Calculated properties

formula, symmetry, case, experiment, theory, result
TmGeO, P-3m1, (10-12) surface, -, r²SCAN, γ_surf 1.07 J m⁻²
Al4 Ni1 Zn1, P4/mmm, -, -, r²SCAN, mean atomic volume 16.0 A^3/atom
Ga2 Mo1 Sn1 Ta8(001) slab, C2/c, -, -, r²SCAN, γ_surf 2.16 J m⁻²
AgInS2, Pna21, -, "band gap 1.98 eV (300 K, polarized electroreflectance)", HSE, calculated minimum direct band gap 1.61 eV
ordered Na0.125Li0.875Mg0.5Cd0.5Bi, I-4m2, -, -, r²SCAN+rVV10, modulus of rigidity 22 GPa; elastic modulus (E) 55 GPa
C1 N2 Sr1, Pnma, -, -, r²SCAN+rVV10, crystal density 3.18 g/cc; signed distance to the hull of all other phases (positive above) -394 meV/atom; energy of cohesion 5.82 eV atom⁻¹
KBaAu4, P6/mmm, -, -, r²SCAN, signed distance to the hull of all other phases (positive above) 16 meV/atom; density of states at the Fermi level 0.24 per eV per atom
Cs1 Mo3 Te3, P63/m, -, -, r²SCAN, mean atomic volume 30.5 A^3/atom
B1 Re2, P63/mmc, -, -, r²SCAN, mean atomic volume 12.0 A^3/atom
BN, F-43m, -, "highest zone-centre phonon 1056 cm⁻¹ (zinc blende (cubic), Raman scattering)", "r²SCAN, harmonic", "lowest Γ-point optical phonon frequency (r2SCAN, negative if imaginary) 1044 cm-1; maximum Γ-point phonon frequency ω_max (r²SCAN, no non-analytic term correction) 1044 cm-1; r2SCAN frequency of the softest cell-doubling mode (imaginary shown as negative) 498 cm-1; frequency of the most unstable phonon mode from r2SCAN (negative, or 0 if all modes are stable) 0 cm-1; r²SCAN maximum phonon frequency ω_max 1302 cm-1; mean phonon wavenumber at the r²SCAN level 857 cm-1"
B4 O7 Sr1, Pmn21, -, "formation enthalpy -3332.6 kJ/mol (orthorhombic, 298 K)", r²SCAN, formation energy -2.82 eV atom⁻¹
YSc2Se3, P-3m1, -, -, isotropic Eliashberg theory in r²SCAN, Tc obtained from the isotropic Eliashberg equations with the r²SCAN functional 8.8 K
Cs1 O3 Sb1, R-3, -, -, HSE, calculated VBM–CBM gap 4.35 eV
F13 H8 K7 Mg7, P-4m2, carriers: holes, -, "HSE06 with spin-orbit coupling where it matters, averaged at 300 K, over all directions", average hole effective mass (HSE06) 1.22 m_0
Li2PtGe2, R-3m, spin-orbit: if heavy, -, "Eliashberg theory (on r²SCAN's linear response, with PBEsol's spin-orbit correction)", "ξ0 (clean limit, r2SCAN + any SOC correction) 1629 nm; λ⟨ω²⟩ (r2SCAN, with any SOC correction) 141 meV²"
AgAuInSb, P3m1, -, -, LDA, calculated VBM–CBM gap 0.00 eV
Bi1 Lu2 Sc2 Si1 Te2, C2/m, spin-orbit: if heavy, -, "Eliashberg theory (on r²SCAN's linear response, with PBEsol's spin-orbit correction)", "superconducting critical temperature Tc (isotropic Migdal–Eliashberg, r2SCAN, with any spin–orbit coupling correction) 0.0 K; anisotropic Eliashberg Tc (r2SCAN, with any spin-orbit correction) 0.0 K; r2SCAN electron-phonon coupling constant λ including any spin-orbit correction 0.20; α²F-weighted log-average phonon energy from r2SCAN, including any correction for SOC 14.6 meV; linear specific heat coefficient γel (r2SCAN, incl. any SOC correction) 7.27 mJ/(mol K²); product λ⟨ω²⟩ of EPC constant and mean square phonon frequency 72 meV²"
zincblende MgSe, -, -, -, r²SCAN+rVV10, "κL along the highest-κ direction at room temperature (r2SCAN, BTE) 25.40 W/(m·K)"
Ag3NOF10, P1, -, -, the Bethe-Salpeter equation for an X-ray absorption spectrum (on r²SCAN's bands), O K-edge XANES first-peak cross section (BSE) 8.33 Mb
Al1 Os1, Pm-3m, -, -, "a learned potential, at 300 K with vibrations, on a structure that the potential relaxed and DFT didn't", mean atomic volume at room temperature from a machine-learned force field with lattice vibrations 13.53 A^3/atom
Mn2AlPN4, I-4, -, -, r²SCAN, mean atomic volume 10.7 A^3/atom
Cd1 O3 V1, Pnma, -, -, r²SCAN+U, bulk modulus B0 95 GPa
Br1 Cl1 Ge1(0001) slab, R3m, -, -, r²SCAN, γ_surf 0.03 J m⁻²
Al2 As1 N1 Zr5, C2/c, -, -, r²SCAN, total magnetic moment per atom 0.00 μB per atom